Benchmark for C4H8ClCuOS (P21/c)

### Volume
| source | value | notes |
|---|---|---|
| r2SCAN+rVV10 | 9.91 Å³/atom | calculated |
| experiment | 10.68 Å³/atom | 293 K, diffraction |